Computed values

| formula | symmetry | case | observed | method | remark | result |
|---|---|---|---|---|---|---|
| B2 GaNi | Pm-3m | - | - | rev-vdW-DF2 | - | computed band gap E_g 0.0 eV |
| Ag2CuSn intermetallic | Pmm2 | +1.6% equibiaxial strain in (001), other strain components zero | - | DFT (PBEsol) | doubtful | E(ε) − E(0) 5.621 meV per atom |
| Hf3Zr5N8 (hafnium zirconium nitride) | P-6m2 | uniaxial strain ε = -0.75% along [0001] | - | PET-OMAD-S (machine-learned potential) | - | atomic volume 12 A^3/atom |
| CGe2SnZr2 | I-4m2 | - | - | DFT (PBEsol) | - | density of states within about 0.2 eV of the Fermi energy 0.425 states/eV per atom |
| AlB4P5 | Cm | - | - | GFN1-xTB (tight binding) | doubtful | electron band mass 0.50 mₑ |
| TaTe2 (tantalum telluride) | - | free-standing 2D crystal | - | DFT (PBE) | - | density of states within about 0.2 eV of the Fermi energy 0.730 states/eV per atom |
| Na2MnZnSb2 | P-4m2 | +3% biaxial strain in the (001) plane | - | DFT (PBE) | - | magnetic moment 0.0 μ_B/atom |
| GdMn2Ge2 | I4/mmm | - | ordered moment = 7 μB (polycrystal, for Gd, 5 K, hot-neutron powder diffraction) | DFT (PBE) | - | density of states within about 0.2 eV of the Fermi energy 0.640 states/eV per atom; spin polarisation in the vicinity of the Fermi level -31.46 %; highest spin magnetic moment among all atomic sites 6.744 μB |
| S4SeZn5 | R3m | - | - | DFT (PBEsol) | - | cell length a 3.824 Å; length of lattice vector c 46.97 Å; mass per unit volume 4.472 g/cm³; average nearest-neighbor distance ⟨d_NN⟩ 2.330 Å; minimum first-shell distance around Zn 2.315 Å; maximum first-shell bond length around zinc 2.437 Å |
| Gd6Pt13Ge4 (gadolinium platinum germanide) | Im-3m | - | - | PBE+U | - | magnetic moment 1.9 μ_B/atom |
| MgMnOS | Cm | - | - | DFT (PBE) | - | minimum first-shell distance around Mn 2.293 Å; maximum first-shell bond length around manganese 2.416 Å |
| WMo2S6 | Cm | +3% biaxial strain in the (001) plane | - | PET-MAD-S 1.6+D3(BJ) (machine-learned potential) | - | atomic volume 19 A^3/atom |
| AlGaNP | Pmm2 | - | - | DFT-LDA | doubtful | density of states within about 0.2 eV of the Fermi energy 0.041 states/eV per atom |
| Ga3InS2Se2 | P3m1 | P = 3 GPa | - | HSE06@PBE | - | computed minimum direct band gap 1.839 eV |
| Be3ZnS2Se2 | P3m1 | - | - | DFT (PBEsol) | - | harmonic average of the effective mass of holes over crystal directions 0.498 mₑ |
| AgAlSSe | I2_12_12_1 | - | - | PET-OMat-S+D3(BJ) (machine-learned potential) | - | ΔH_f -0.7 eV atom⁻¹ |
| Sb2Si3O9 | P63/m | - | - | PBE+D3(BJ) | - | mass per unit volume 4.109 g/cm³; average nearest-neighbor distance ⟨d_NN⟩ 1.686 Å; cell length a 6.887 Å; length of lattice vector c 9.283 Å; average nearest-neighbor distance at the 3-coordinate Sb site 2.023 Å |
| C2N2Nb3Ti | P3m1 | under biaxial strain of +1% in the (0001) plane | - | r2SCAN meta-GGA | - | cell length a 3.027 Å; length of lattice vector c 22.53 Å; mass per unit volume 7.034 g/cm³; average nearest-neighbor distance ⟨d_NN⟩ 2.221 Å; minimum first-shell distance around N 2.222 Å; maximum first-shell bond length around nitrogen 2.304 Å |
| WIrO4 (tungsten iridium oxide) | Pmmm | +1% [100] uniaxial strain, lateral dimensions fixed | - | DFT (PBE) | - | density of states within about 0.4 eV of the Fermi energy 0.486 states/eV per atom |
| SnGeSb4Te8 | - | sheet, -1.6% uniaxial strain in its plane, at right angles to a shortest lattice vector | - | DFT (PBE) | - | E(ε) − E(0) 1.416 meV per atom; uniaxial stress (tension positive) -1.211 N/m |
| cubic Rb2Te | - | - | - | DFT (PBE) | doubtful | harmonic average of the effective mass of holes over crystal directions 2.403 mₑ |
| CNi6Si2 | P-62m | - | - | PET-OMat-S (machine-learned potential) | - | atomic volume 10 A^3/atom |
| Ge3N4 | I-43d | - | Ge3N4 (phase not stated): formation enthalpy = -15.7 kcal/mol (298 K) | DFT (PBEsol) | - | ΔH_f -0.1 eV atom⁻¹ |
| dhcp La | - | - | - | CHGNet 0.3.0 (machine-learned potential) | without LO-TO splitting | maximum zone-center phonon frequency (no LO-TO splitting) 52 cm-1 |
| CdGe2O7Sn | C2 | - | - | MACE-MPA-0 (machine-learned potential) | without LO-TO splitting | maximum zone-center phonon frequency (no LO-TO splitting) 832 cm-1 |
| AgSn intermetallic | R-3m | using the AgAl cell parameters | - | DFT (PBEsol) | without LO-TO splitting | maximum zone-center phonon frequency (no LO-TO splitting) 242 cm-1 |
| Br2HMgNa | P2/m | - | - | SevenNet-0+D3(BJ) (machine-learned potential) | - | wavenumber of the lowest-lying optical phonon at the Brillouin zone centre (negative if imaginary) 59.91 cm-1 |
| rock-salt PSn | Fm-3m | - | - | revTPSS | - | density of states within about 0.2 eV of the Fermi energy 0.321 states/eV per atom; average Fermi velocity 13.86 10⁵ m/s |
| HfTiO4 (hafnium titanium oxide) | I-4m2 | under biaxial strain of -2.4% in the (001) plane | - | MACE-MPA-0 (machine-learned potential) | - | E(ε) − E(0) 12.85 meV per atom; average in-plane stress (σ_xx + σ_yy)/2 (tensile > 0) -6.587 GPa |
| RhAl5 intermetallic | Amm2 | +3% [010] uniaxial strain, lateral dimensions fixed | - | MACE-MPA-0 (machine-learned potential) | - | E(ε) − E(0) 5.345 meV per atom; axial stress under uniaxial loading (tensile positive) 3.510 GPa |
| ZnSnAs2 | R3m | - | ZnSnAs2 (I-42d): volume = 25.04 Å³/atom (diffraction) | SevenNet-l3i5 (machine-learned potential) | - | atomic volume 26 A^3/atom |
| InS4Sb | Cmmm | P = 8 GPa | - | DFT (PBEsol) | - | maximum first-shell bond length around sulfur 2.545 Å; volumetric change -9.444 % |